Computed values

Task: estimate the optB86b-vdW result for orthorhombic CoNiCuIn (space group Pmmm, no. 47).
Answer: V/N 13.1 A^3/atom

Q: What does r²SCAN+D4 give for trigonal AgC2N3 (space group P3121)?
A: The V/N is 13.6 A^3/atom.
Experiment gives AgC2N3 (Pnma) a volume of 14.53 Å³/atom (diffraction).

Task: estimate the r²SCAN result for NiAl5 (space group C2/m).
Answer: V/N 14.5 A^3/atom

Task: estimate the GGA-PBEsol result for Au4BP (space group P4/mmm).
Answer: V/N 16.3 A^3/atom

Q: What does BEEF-vdW give for Ti2Sn3S4Se6 (space group P3m1)?
A: The V/N is 26.1 A^3/atom.

Task: estimate the GFN1-xTB (tight binding) result for rhombohedral Ge3Si6C (space group R3m, no. 160).
Answer: V/N 20.3 A^3/atom

Q: What does SG4 give for rhombohedral AlB4P3As2 (space group R3m, no. 160) (at 3 GPa)?
A: The V/N is 13.5 A^3/atom.

Q: What does MACE-MPA-0 (machine-learned potential) give for wolframite-type InVO4 (space group P2/c)?
A: The V/N is 11.5 A^3/atom.
Experiment gives InVO4 (Cmcm) a volume of 13.53 Å³/atom (diffraction).